Calculated properties

| formula | space group | case | expt. | theory | volume [Å³/atom] |
|---|---|---|---|---|---|
| MgPbZr2S6 | Pmm2 | - | - | PET-MAD-S 1.6 (machine-learned potential) | 28 |
| ordered PdVGe0.5Si1.5 | Pm | - | - | PET-OMat-S (machine-learned potential) | 15 |
| ordered Mg0.5Cd0.5Te | P3m1 | - | - | DFT-PBE | 35 |
| cinnabar-type mercury(II) selenide | - | (0001) in-plane biaxial strain of +0.5% | unstrained HgSe (F-43m): volume = 28.07 Å³/atom (diffraction) | PBE+D3(BJ) | 26 |
| Ge2SbGaTe5 | P3m1 | +1% biaxial strain in the (0001) plane | - | DFT (LDA) | 27 |
| iron monosulfide | P4/nmm | (001) in-plane biaxial strain of -0.8% | unstrained FeS (P4/nmm): volume = 17.03 Å³/atom (298 K, diffraction) | PBE+D3(BJ) | 15 |
| ScGaZnO4 | R3m | - | - | DFT-PBEsol | 11 |
| Ta3AlC2 MAX phase | - | under uniaxial strain of -3% in the [0001] direction | unstrained Ta3AlC2 (P63/mmc): volume = 13.18 Å³/atom (293 K, diffraction) | MACE-MPA-0 (machine-learned potential) | 13 |
| titanium | Im-3m | - | volume = 17.68 Å³/atom (298 K, diffraction) | DFT-PBE | 17 |
| GdIn | Pm-3m | - | volume = 28.09 Å³/atom (diffraction) | DFT-PBEsol | 26 |
| VMoS2Se2 | P-6m2 | +1.6% biaxial strain in the (0001) plane | - | PBE+D3(BJ) | 19 |
| ordered Ga0.875Al0.125P | P-4m2 | - | - | MACE-MPA-0 (machine-learned potential) | 21 |
| AuBiZr2O6 | P4/mmm | under an applied pressure of 3 GPa | - | SevenNet-0 (machine-learned potential) | 14 |
| B31 nickel monosilicide | - | - | volume = 12.09 Å³/atom (diffraction) | DFT-r2SCAN | 12 |
| ScGaN2 | P3m1 | - | - | LAK | 13 |
| tantalum digermanide | I4/mmm | under uniaxial strain of +1% in the [100] direction | unstrained TaGe2 (P6222): volume = 15.79 Å³/atom (diffraction) | DFT-PBEsol | 16 |